First-principles data

HSE06 run on Cd3MgS2Se2 in R-3m finished: computed direct band gap = 1.193 eV
SOGGA11-X run on GaBAs2 in R3m, +0.5% isotropic strain within the (10-10) plane finished: computed direct band gap = 2.710 eV
LDA run on InAuZr in F-43m, -0.75% isotropic strain within the (111) plane finished: computed direct band gap = 0.505 eV
SCAN run on wurtzite zinc telluride finished: computed direct band gap = 1.588 eV; vs expt.: ZnTe (P63mc): band gap 2.3 eV (nanostructure, micro-photoluminescence of single nanowires at room temperature)
TASK run on GaInS2 in R3m finished: computed direct band gap = 2.286 eV
HSE06 run on SnMg2GeN4 in Pmn2_1, under uniaxial strain of -1.5% in the [100] direction, other dimensions fixed finished: computed direct band gap = 2.862 eV, E(ε) − E(0) = 2.734 meV/atom, tension-positive uniaxial stress = -4.657 GPa
HSE06 run on LaYO3 in P-3m1, at 5 GPa finished: computed direct band gap = 5.496 eV
HSE06+D3 run on SBr in Aea2, at p = 4 GPa finished: computed direct band gap = 3.071 eV
HSE06 run on InK2CsCl6 in R3, -2% isotropic strain within the (0001) plane finished: computed direct band gap = 5.388 eV
HSE06 run on Al4B2N4AsP in Cm finished: computed direct band gap = 1.918 eV
evGW@r²SCAN run on Mg4SeTe3 in I-42m, +0.8% isotropic strain within the (001) plane finished: computed direct band gap = 3.962 eV
PBEsol+D3(BJ) run on SnMg2SiN4 in I-42m, uniaxially strained by -1.5% along [100] finished: computed direct band gap = 1.893 eV
HSE06 run on Cd6Zn2SSe7 in P3m1 finished: computed direct band gap = 1.603 eV, direction-averaged hole mass mh (harmonic mean) = 0.381 m0
r²SCANh run on Zr3S5Se in R3 finished: computed direct band gap = 2.137 eV
LDA run on Al4ScN5 in I-4m2, uniaxially strained by -0.75% along [100] finished: computed direct band gap = 2.484 eV; vs expt.: Sc0.20Al0.80N (wurtzite, P63mc): band gap 5.4 eV (film, optical absorption)
HSE06 run on SnKP in P3m1 finished: computed direct band gap = 1.468 eV
LDA run on AlNaSe2 in C2/c finished: computed direct band gap = 2.336 eV
r2SCAN run on Mg3CdO2S2 in C2 finished: computed direct band gap = 2.466 eV
DD-RSH-CAM run on AlScF6 in Fm-3m, at the lattice parameters of YAlF6 finished: computed direct band gap = 14.12 eV
evGW0@r²SCAN run on wurtzite beryllium telluride finished: computed direct band gap = 4.056 eV; vs expt.: BeTe (F-43m): smallest direct gap 4.1 eV (298 K)
DD-r²SCANH run on MgCu2SiTe4 in I-42m finished: computed direct band gap = 1.680 eV
evGW0@r²SCAN run on TiCu2Li2S4 in I-42m finished: computed direct band gap = 3.452 eV
r²SCAN0 run on Be2Hg2STe3 in Pmm2, -1% biaxial strain in the (001) plane finished: computed direct band gap = 1.865 eV
DD-RSH-CAM run on ScLuB2O6 in R-3, at the lattice parameters of LuAlB2O6 finished: computed direct band gap = 9.540 eV
HSE06 run on Na4BaSb2 in R-3m finished: computed direct band gap = 1.391 eV
DD-RSH-CAM run on 2-manganese tetraphosphide in P-1, -2% isotropic strain within the (010) plane finished: computed direct band gap = 1.878 eV; vs expt.: unstrained MnP4 (monoclinic 8-layer (8L), C2/c): band gap 0.28 eV (single crystal, thermal gap, twice the resistivity activation energy, resistivity vs temperature)
HSE06 run on In5As2Sb3 in Imm2, -4.5% biaxial strain in (001), no Poisson relaxation finished: computed direct band gap = 0.443 eV, E(ε) − E(0) = 50.41 meV/atom, average in-plane stress (tensile positive) = -6.154 GPa; vs expt.: unstrained InAs0.4Sb0.6 (alloy, F-43m): optical gap 0.1 eV (298 K, approximate composition of gap minimum; may be raised by Moss-Burstein shift, optical absorption)
HSE06 run on beta-cristobalite-type GeO2 in I-42d, +1% biaxial strain in the (001) plane finished: computed direct band gap = 5.983 eV; vs expt.: unstrained GeO2 (rutile, P42/mnm): band gap 4.68 eV (10 K, optical absorption)
r2SCAN run on Hg2Cd3SeTe4 in R3m, -2.4% isotropic strain within the (10-10) plane finished: computed direct band gap = 0.199 eV
HSE06 run on ZnBeGeTe4 in I-4 finished: computed direct band gap = 1.361 eV
HISS run on KAuC2 in P42/mmc, +2.4% biaxial strain in the (001) plane finished: computed direct band gap = 3.435 eV
r²SCAN+D3(BJ) run on MgTl2Se4 in R-3m finished: computed direct band gap = 0.227 eV